First-principles data

monoclinic ScInGa2N4 (space group #10); GGA-PBEsol; mean atomic volume 10.7 Å³ per atom
monoclinic HfO2 (space group P21/c), (010) surface, 10.4 Å film; GGA-PBE; CBM depth below vacuum 1.89 eV [experiment: HfO2 (phase not stated): electron affinity = 2.5 eV]
monoclinic HfSnSe2Te2 (space group #6), nanosheet, 2 layers; PBE+D3(BJ); N(E) within ~0.2 eV of EF 0.245 states/eV per atom
monoclinic Ta3Nb2 (space group #12), Hf substituting for Ta (Hf_Ta) (site 2 of 2), 1 in 15; DFT-LDA; length of lattice vector a 10.27 angstrom; b 3.260 angstrom; c-axis lattice parameter 7.268 angstrom; mean dopant–neighbour distance over the 8 closest atoms 2.869 angstrom; per-atom volume change ΔV/V0 0.661 %
Cd3MnTe4 (space group Pmm2), I substituting for Te (next to 3 Cd and 1 Mn), 1 in 16; PET-OMat-S (machine-learned potential); energy of substitution 0.08 eV
monoclinic ScAlO3 (100) (space group #12), 18.5 Å film; GGA-PBEsol; computed band-gap energy 4.20 eV
trigonal GeSi2C2Sn (11-20) (space group #156), 7.1 Å film; GGA-PBE; ionization energy 4.34 eV
orthorhombic NiAl2 (space group #71); GGA-PBEsol; computed band-gap energy 0.00 eV
monoclinic Mg3Zn2O5 (100) (space group #12), 12.9 Å film; r²SCAN; CBM depth below vacuum 5.01 eV
orthorhombic MgGeAs2 (010) (space group #33), 12.6 Å film; GGA-PBEsol; ionization energy 5.20 eV
B4 ZnO, neutral Zn vacancy (V_Zn), 36-atom cell; GGA-PBE; average displacement of first-nearest-neighbor atoms away from the defect site 0.216 angstrom; maximum host-atom displacement 0.280 angstrom
monoclinic Al2B3N5 (space group #8); LAK; computed maximum bandgap in the neighbourhood of the Fermi energy 3.974 eV; computed electronic gap between occupied and empty levels 3.974 eV
Ti2TaNbSi8 (space group Pm); WC (remark: doubtful: it includes the strain energy of another functional's geometry); energy of mixing ΔE_mix (reference states: TiNbSi4 and TiTaSi4, both in space group P21/m) -0.427 meV atom⁻¹
D023 HfAl3; GGA-PBEsol; length of lattice vector a 3.973 angstrom; c-axis lattice parameter 17.07 angstrom [experiment: a = 3.89 Å (TiAl3 type (DO22), high-temperature form)]
cubic CoTi (space group #221); EAM (force field); GH 29.99 GPa; Young's modulus E in the Hill approximation 83.49 GPa; c11 132.6 GPa; c12 127.3 GPa; c44 87.65 GPa; Poisson's ratio (Hill) 0.392 [experiment: shear modulus = 54 GPa, Young's modulus = 143 GPa, C11 = 203 GPa (rectangular parallelepiped resonance), C12 = 129 GPa (rectangular parallelepiped resonance), C44 = 68 GPa (rectangular parallelepiped resonance)]
trigonal In2SeS (space group #164); optB86b-vdW (remark: doubtful: it includes the strain energy of another functional's geometry); formation energy -0.54 eV atom⁻¹
cubic AlIn3P4 (space group #215); WC; mean atomic volume 24.5 Å³ per atom
hcp Co (space group #194); WC; N(E) within ~0.2 eV of EF 0.849 states/eV per atom; DOS spin polarization near EF -60.39 %; maximum site-projected spin moment 1.611 μB [experiment: ordered moment = 1.71 μB (powder, for Co)]
HfZrN2 (space group P-6m2), V substituting for Zr, 1 in 9; vdW-DF-C09; N(E) within ~0.4 eV of EF 0.288 states/eV per atom
WC-type TaC (11-20) (space group #187), 10.7 Å film; GGA-PBEsol; WF 4.16 eV [experiment: TaC (Fm-3m): work function = 3.93 eV (298 K)]
trigonal Hf2SSe2Te (space group #156), As substituting for Te (As_Te), 1 in 4; DFT-LDA; N(E) within ~0.4 eV of EF 0.558 states/eV per atom
trigonal SrMgCuSb2 (11-20) (space group #156), 8.9 Å film; PET-OMAD-S (machine-learned potential); γ_surf 0.50 J/m^2
1T-SnSe2 (space group P-3m1), sheet, 2 layers; r2SCAN+D3(BJ); ionization energy 6.30 eV
α-quartz SiO2 (10-10), 11.4 Å film; PBE+D3(BJ) (remark: doubtful: the cell's symmetry or starting geometry may have kept it from a lower structure); CBM depth below vacuum 4.78 eV [experiment: SiO2 (amorphous): electron affinity = 0.9 eV (300 K, approximate)]
schafarzikite-type NiSb2O4, Ge substituting for Sb (Ge_Sb), 1 in 8; GGA-PBE (remark: not the ground state; doubtful: it includes the strain energy of another functional's geometry); energy of substitution -0.07 eV
B3N2As (space group Imm2); MACE-MPA-0 (machine-learned potential) (remark: doubtful: it relaxed to a cell whose proportions differ from the given one's by over 8%); mean atomic volume 8.4 Å³ per atom
tetragonal Sr4NbSnTi2O12 (space group #139); MACE-MPA-0 (machine-learned potential); bulk modulus B 160 GPa
Ti2NbCN2 (space group P-3m1), Ta substituting for Nb, 25% Ta; GGA-PBE; length of lattice vector a 3.057 angstrom; c-axis lattice parameter 7.556 angstrom; mean dopant–neighbour distance over the 6 closest atoms 2.172 angstrom; per-atom volume change ΔV/V0 0.055 %
tetragonal WSi2 (space group I4/mmm), neutral W-on-Si antisite, under -1.2% of biaxial strain in the (001) plane, 27-atom cell; GGA-PBEsol; average displacement of first-nearest-neighbor atoms away from the defect site 0.020 angstrom; maximum host-atom displacement 0.048 angstrom
cubic VCoSi (110) (space group #216), 3.8 Å film; GGA-PBE; γ_surf 2.54 J/m^2
hexagonal Hg3AsSe4I (space group #186), nanosheet, 2 layers; revPBE+D3 (remark: doubtful); ionization energy 5.07 eV
monoclinic Ca2SnP2Cl2 (space group #6); PBEsol+D3(BJ) (remark: doubtful: it includes the strain energy of another functional's geometry); formation energy -1.25 eV atom⁻¹